First-principles data

We ran PBEsol+DMFT on Mg3MoP4 [Pmn21] (+0.5% uniaxial strain along [100]) and found that its calculated Eg is 0.8 eV.
We ran PBEsol on Ag2Ga2SeTe3 [C2] and found that its calculated Eg is 0.2 eV.
We ran r2SCAN+rVV10 on orthorhombic LuPt [Cmcm] (on the lattice of YPt) and found that its calculated Eg is 0.0 eV.
When rhombohedral La3Au3SbP2H3 [R3] (on the lattice of La3Au3SbAs2H3) is calculated with r2SCAN0, the calculated Eg is 1.6 eV.
We ran LDA on hexagonal NaGaSn [P6_3/mmc] and found that its calculated Eg is 0.0 eV.
When orthorhombic Nb5W [Cmmm] is calculated with HSEsol, the calculated Eg is 0.0 eV.
We ran HSE06 on cubic ZrNi4Ag [F-43m] (-1.2% biaxial strain in the (001) plane) and found that its calculated Eg is 0.0 eV.
When Cs2RbScF6 [Fm-3m] (on the lattice of Cs2RbAlF6) is calculated with HSE06, the calculated Eg is 9.4 eV.
We ran AM05 on Ir2Pd3 [C2/m] and found that its calculated Eg is 0.0 eV.
We ran PBEsol on rhombohedral BaSrZnGe [R3m] and found that its calculated Eg is 0.0 eV.
We ran r2SCAN+SOC on orthorhombic AlRuGa [Cmcm] (on the lattice of MgRuGa) and found that its calculated Eg is 0.0 eV.
Measurements on CdZn5Se6 (alloy, F-43m) find a band gap of 2.43 eV (295 K, free-exciton photoluminescence). When trigonal CdZn5Se6 [P3m1] is calculated with PBE0, the calculated Eg is 2.7 eV.
We ran DD-r2SCANH on tetragonal Na2S [P4_2/mnm] and found that its calculated Eg is 4.0 eV.
When CaF2 (Fm-3m) is measured, the band gap is 12.1 eV (bulk). We ran HSE06 on cubic CaF2 [Fm-3m] and found that its calculated Eg is 9.5 eV.
We ran HSE06 on chalcopyrite ZnSnN2 [I-42d] (+1% biaxial strain in the (001) plane) and found that its calculated Eg is 1.2 eV.
Experiment gives In0.8Al0.2P (P63mc) a band gap of 1.8 eV (nanostructure, 300 K, broad cathodoluminescence peak assigned to the shell). When tetragonal ordered In0.8Al0.2P [I-4m2] is calculated with revTPSS, the calculated Eg is 1.1 eV.
When tetragonal ordered Sc0.5Al0.5N [P4/mmm] (at 6 GPa) is calculated with HSE06, the calculated Eg is 1.8 eV.
When rhombohedral Ti2PdTe3Se3 [R3] is calculated with optB88-vdW (remark: doubtful: the gap is so narrow that the bands may be crossed or inverted), the calculated Eg is 0.1 eV.
When monoclinic GaAl5P5As [Cm] (+2% biaxial strain in the (001) plane, other dimensions held) is calculated with HISS, the calculated Eg is 2.5 eV.
When monoclinic Tl2SnPbS3 [Cm] is calculated with LC-ωPBE+SOC (remark: doubtful: it relaxed to a cell whose proportions differ from the given one's by over 8%), the calculated Eg is 4.4 eV.
We ran PBEsol+DMFT on tetragonal La2Cr2O3S2 [I4/mmm] (remark: not the ground state) and found that its calculated Eg is 0.5 eV.
We ran HSE06 on orthorhombic InGaAl2N4 [Amm2] (-1.5% biaxial strain in the (001) plane, other dimensions held) and found that its calculated Eg is 3.0 eV.
When tetragonal AlLaZnIn2 [I-4m2] is calculated with PBEsol, the calculated Eg is 0.0 eV.
When rhombohedral K5H4F [R-3m] (+3.6% shear strain between [0001] and [11-20]) is calculated with r2SCAN, the calculated Eg is 3.9 eV.